Calculated properties

1. rocksalt InN (space group Fm-3m, #225), started as Cmcm: GFN1-xTB (tight binding) average volume per atom 14 Å³/atom [experiment: InN (P63mc): volume = 15.39 Å³/atom (diffraction)]
2. Ba2 Se3 Te3 Ti2 (space group P-6m2, #187), at 2 GPa: SevenNet-l3i5 (machine-learned potential) average volume per atom 28 Å³/atom
3. Sc5InAlN7 (space group Cm): PET-OMat-S (machine-learned potential) average volume per atom 11 Å³/atom
4. Ba2 O6 Ti1 Zr1 (space group Fm-3m, #225), -0.5% uniaxial strain along [111]: rigid-ion Morse (force field) average volume per atom 14 Å³/atom
5. AuGaSeTe (space group R3m): PBE+D3(BJ) average volume per atom 25 Å³/atom
6. Pb2SeTe (space group P4/mmm), at 1.5 GPa: r²SCAN average volume per atom 31 Å³/atom
7. Ag1 Al1 Au4 (space group P-6m2, #187): GGA-PBEsol average volume per atom 17 Å³/atom
8. Ag6 Au1 In4 Ni1 (space group Cm, #8): GGA-PBEsol average volume per atom 18 Å³/atom
9. In3GaTe2Se2 (space group P3m1), +1% biaxial strain in the (0001) plane: PBE+D3(BJ) average volume per atom 31 Å³/atom
10. Hf1 O6 Sr2 Ti1 (space group P4/mmm, #123), -1.2% uniaxial strain along [001]: MACE-MPA-0+D3(BJ) (machine-learned potential) average volume per atom 13 Å³/atom
11. Ge1 Mo1 Si1 (space group I4mm, #107), +0.8% biaxial strain in the (001) plane: GGA-PBEsol average volume per atom 14 Å³/atom
12. In1 P1: LAK average volume per atom 27 Å³/atom [experiment: volume = 25.03 Å³/atom (diffraction)]
13. Se8 Sn3 Ti1 (space group P-3m1, #164), +1% uniaxial strain along [1-100]: MACE-MPA-0+D3(BJ) (machine-learned potential) average volume per atom 25 Å³/atom
14. Pt1 Si1 (space group Fm-3m, #225): GGA-PBE average volume per atom 16 Å³/atom [experiment: Pt1 Si1 (Pnma): volume = 14.95 Å³/atom (diffraction)]
15. Ta (space group Im-3m, #229): PW91 average volume per atom 18 Å³/atom [experiment: volume = 18.01 Å³/atom (diffraction)]
16. moissanite-6H (SiC), started as P63mc (form 2): MACE-MPA-0 (machine-learned potential) average volume per atom 11 Å³/atom [experiment: volume = 10.36 Å³/atom (6-layer polytype, diffraction)]
17. Mo1 Si8 Ti4 W3 (space group Pm, #6): r²SCAN average volume per atom 14 Å³/atom
18. Mg4As2Se (space group P-6m2): r²SCAN average volume per atom 27 Å³/atom
19. SnSi5 (space group Imm2): GFN1-xTB (tight binding) average volume per atom 23 Å³/atom
20. KNaVNbO6 (space group Pmmm): GGA-PBE average volume per atom 12 Å³/atom
21. C2 Ru1 Ta1 (space group P-6, #174): revPBE average volume per atom 12 Å³/atom
22. MnP-type RuAs: PET-OMat-S (machine-learned potential) average volume per atom 15 Å³/atom
23. Nb (space group Fm-3m, #225): GGA-PBE average volume per atom 19 Å³/atom [experiment: Nb (Im-3m): volume = 18.56 Å³/atom (diffraction)]
24. O6 Pb1 Ru1 Sr2 (space group P4/mmm, #123): GGA-PBEsol average volume per atom 14 Å³/atom
25. Al1 Cl1 Li1 N1 (space group R3m, #160): PBE+D3(BJ) average volume per atom 12 Å³/atom
26. CdZnSeTe (space group R3m), -2.4% biaxial strain in the (10-10) plane: MACE-MPA-0 (machine-learned potential) average volume per atom 29 Å³/atom
27. Cd1 S1 Se3 Zn3 (space group R3m, #160): WC average volume per atom 23 Å³/atom
28. Ga1 In1 Se1 Te1 (space group Ima2, #46), +1% uniaxial strain along [100]: GGA-PBEsol average volume per atom 27 Å³/atom
29. Au1 Pt3 (space group Pm-3m, #221): AM05 average volume per atom 15 Å³/atom
30. Ga1 Pd3 (space group Pm-3m, #221): GGA-PBE average volume per atom 15 Å³/atom
31. NiAs-type TiAs (space group P63/mmc), +1.6% biaxial strain in the (0001) plane: PET-MAD-S 1.6 (machine-learned potential) average volume per atom 18 Å³/atom
32. In3AlO6 (space group R3): LDA average volume per atom 11 Å³/atom